Computed values

According to DFT (r2SCAN), rubidium tribromide (RbBr3) (space group #58) has a mean atomic volume of 39 A^3/atom. At the DFT (r2SCAN) level, YN6 (space group #176) shows a mean atomic volume of 17 A^3/atom. According to DFT (r2SCAN), La4PdTl12 (space group #229) has a mean atomic volume of 28 A^3/atom. According to r2SCAN+rVV10, NiAlSi2 (space group #166) has a mean atomic volume of 15 A^3/atom. At the r2SCAN+rVV10 level, LiIn2PS2 (space group #115) shows a mean atomic volume of 23 A^3/atom. Measurements on PdSbTe (P213) find a volume of 23.27 Å³/atom (diffraction). At the DFT (r2SCAN) level, ullmannite-type PdSbTe shows a mean atomic volume of 24 A^3/atom. Experimentally, LiYF4 (I41/a) has a volume of 11.93 Å³/atom (diffraction). At the DFT (r2SCAN) level, lithium yttrium tetrafluoride (LiYF4) (space group #125) shows a mean atomic volume of 12 A^3/atom. At the r2SCAN+rVV10 level, CaBr2·H2O (space group Imm2) shows a mean atomic volume of 17 A^3/atom. According to hybrid DFT (HSE06), LiTaO2 (space group #194) has a mean atomic volume of 9 A^3/atom. At the r2SCAN+rVV10 level, ScOs2Si2 (space group #139) shows a mean atomic volume of 16 A^3/atom. According to DFT (r2SCAN), Cs2PdF5 (space group #123) has a mean atomic volume of 22 A^3/atom. According to r2SCAN+rVV10, Cd2SbBF4 (space group P212121) has a mean atomic volume of 21 A^3/atom. At the r2SCAN+rVV10 level, NaGaI4 (space group #7) shows a mean atomic volume of 41 A^3/atom. At the DFT (r2SCAN) level, CaIn4P4 (space group P63mc) (no spin) shows a mean atomic volume of 25 A^3/atom. According to DFT (r2SCAN), Hg2WTe2O8 (space group #2) has a mean atomic volume of 19 A^3/atom. At the DFT (r2SCAN) level, Ni2Cr2S5 (space group #12) shows a mean atomic volume of 16 A^3/atom. According to DFT (r2SCAN), ordered Hf0.5Zr0.5AuGa (space group #187) has a mean atomic volume of 18 A^3/atom. At the r2SCAN+rVV10 level, Cs2AgScCl6 (space group Fm-3m) shows a mean atomic volume of 28 A^3/atom. At the DFT (r2SCAN) level, Pd3PbSnS2 (space group #166) shows a mean atomic volume of 20 A^3/atom. According to hybrid DFT (HSE06), YInGe2O7 (space group #5) has a mean atomic volume of 13 A^3/atom. In experiments on Bi2S3 (Pnma), the volume is 24.91 Å³/atom (diffraction). At the r2SCAN+rVV10 level, bismuthinite (bismuth sulphide) (space group #62) shows a mean atomic volume of 25 A^3/atom. Measurements on KCoC4O4 (C2/c) find a volume of 17.84 Å³/atom (diffraction). According to r2SCAN+rVV10, KCoC4O4 (space group #146) has a mean atomic volume of 20 A^3/atom. At the DFT (r2SCAN) level, CaSnTeO6 (space group P312) shows a mean atomic volume of 13 A^3/atom. Experimentally, Li4P2S6 (P321) has a volume of 17.53 Å³/atom (298 K, diffraction). According to DFT (r2SCAN), lithium hexathiohypodiphosphate (Li4P2S6) (space group #162) has a mean atomic volume of 18 A^3/atom.